First-principles data

According to hybrid DFT (HSE06), Cs3OCl (Pnma) has a theoretical electronic band gap of 2.89 eV.
At the hybrid DFT (HSE06) level, SrCa(O2)2 (C2) shows a theoretical electronic band gap of 5.10 eV.
At the DFT (r2SCAN) level, Ca3Ti2O7 (Cmc21) shows a theoretical electronic band gap of 2.91 eV. As measured, it has a band gap of 3.94 eV (single crystal, 300 K, optical absorption).
At the DFT (r2SCAN) level, KBaCu (P-3m1) shows a theoretical electronic band gap of 0.00 eV.
At the an optimally tuned hybrid with spin-orbit coupling level, Ga2Si2O7 (P21/c) shows a theoretical electronic band gap of 7.51 eV.
At the hybrid DFT (HSE06) level, Ga4SnSb2Se (I-4) shows a theoretical electronic band gap of 0.50 eV.
At the hybrid DFT (HSE06) level, beta-gallium oxide hydroxide (Pmn21) shows a theoretical electronic band gap of 5.21 eV. Experimentally, GaO(OH) (α, orthorhombic, Pnma) has an optical gap of 5.27 eV (direct allowed, sol-gel film on quartz annealed at 300 C, UV-VIS absorption).
At the r2SCANh level, Ti2VO4 (C2/m) shows a theoretical electronic band gap of 1.47 eV.